Calculated properties

[rVV10] Sn3CdO4 (P4mm, No. 99): electron effective mass m* = 1.03 m0
[PBEsol] TiMo3N4 (P-6m2, No. 187), -0.8% uniaxial strain along [11-20]: c lattice constant = 11.25 angstrom, crystal density = 8.396 g/cc, mean nearest-neighbour distance = 2.127 angstrom, shortest bond length from Mo to its first coordination sphere = 2.115 angstrom, maximum first-shell Mo–neighbour separation r_max = 2.217 angstrom, average lateral strain = 0.182 %
[PET-MAD-S 1.6 (machine-learned potential)] LiBiF6 (lithium hexafluorobismuthate) (R-3, No. 148): volume = 13.2 Å^3/atom; vs expt.: volume 13.55 Å³/atom (diffraction)
[PBEsol] Ge3SSe2 (Immm, No. 71): volume = 20.6 Å^3/atom
[PBE+U] Cs2Ni3TiF12 (R-3m, No. 166): volume = 16.2 Å^3/atom
[rSCAN] ordered Sn0.5Ge0.125Si0.375 (Pmm2, No. 25), +1.2% biaxial strain in the (010) plane: volume = 28.1 Å^3/atom
[PBEsol] LaYO3 (lanthanum yttriate) (P3m1, No. 156), -1.5% biaxial strain in the (10-10) plane, other dimensions held (remark: without LO-TO splitting): highest Γ-point phonon frequency = 504 cm^-1
[LDA] 2H-stannic sulfide, -1% uniaxial strain along [1-100]: calculated direct band gap = 1.561 eV; vs expt.: unstrained SnS2 (CdI2 type (C6), P-3m1): smallest direct gap 2.88 eV (direct transition, optical absorption)
[HSE06@PBE] WZ aluminium arsenide: calculated bandgap energy = 2.41 eV; vs expt.: AlAs (phase not stated): band gap 2.23 eV (4 K, indirect)
[PBE] PdNiGe2 (P21/m, No. 11), +1% biaxial strain in the (001) plane: lattice constant a = 5.662 angstrom, unit-cell edge length b = 3.593 angstrom, c lattice constant = 6.026 angstrom, crystal density = 8.409 g/cc, mean nearest-neighbour distance = 2.426 angstrom, shortest bond length from Ni to its first coordination sphere = 2.362 angstrom
[r2SCAN] ordered In0.5Ga0.5N (P3m1, No. 156) (remark: doubtful: it includes the strain energy of another functional's geometry): ΔH_f = -0.28 eV per atom
[MACE-MPA-0 (machine-learned potential)] Hf2PtNiSn2 (R3m, No. 160): volume = 20.3 Å^3/atom
[r2SCAN] Ru7Ni3 (Amm2), +0.8% biaxial strain in the (100) plane: D(E) averaged from about 0.2 eV below to about 0.2 eV above E_F = 1.075 states/eV per atom, strain-induced change in total energy = 2.875 meV atom⁻¹, half-trace of the in-plane stress tensor (compression negative) = 4.594 GPa
[r2SCAN] AgScO2 (I41/amd, No. 141): hole effective mass m_h* harmonically averaged over directions = 1.269 m0
[MACE-MPA-0 (machine-learned potential)] CdSnSe2 (P-4m2): ΔH_f = -0.39 eV per atom
[GFN1-xTB (tight binding)] RhCo3Si4 (R3), +0.8% biaxial strain in the (0001) plane: strain-induced change in total energy = 1.112 meV atom⁻¹, half-trace of the in-plane stress tensor (compression negative) = 1.819 GPa
[PBEsol] LiPt (P-6m2, No. 187): volume = 13.6 Å^3/atom; vs expt.: volume 13.62 Å³/atom (diffraction)
[r2SCAN] K2Cr2Sb2O7 (C2/m): net spin moment = 0.00 μB/atom
[rev-vdW-DF2] GeBiSbTe4 (R3m), +1.6% uniaxial strain along [1-100]: volume = 31.1 Å^3/atom
[MACE-MPA-0 (machine-learned potential)] tetragonal lanthanum carbide, +1.6% uniaxial strain along [001]: volume = 17.4 Å^3/atom; vs expt.: unstrained LaC2 (I4/mmm): volume 16.95 Å³/atom (diffraction)
[PBE] AgLi7O4 (R-3m, No. 166): lattice constant a = 6.015 angstrom, c lattice constant = 14.78 angstrom, crystal density = 2.371 g/cc, mean nearest-neighbour distance = 1.832 angstrom
[PET-MAD-S 1.6 (machine-learned potential)] SnGeSb4Te8 (Cm): volume = 34.2 Å^3/atom
[LDA] C (carbon) (R-3m, No. 166): volume = 9.0 Å^3/atom; vs expt.: C (Fd-3m): volume 5.67 Å³/atom (283 K, diffraction)
[PBE] HfSnZr2Te8, sheet: lattice constant a = 8.113 angstrom, unit-cell edge length b = 14.07 angstrom, mean nearest-neighbour distance = 2.914 angstrom, geometric thickness (center to center of the outermost atoms) = 3.554 angstrom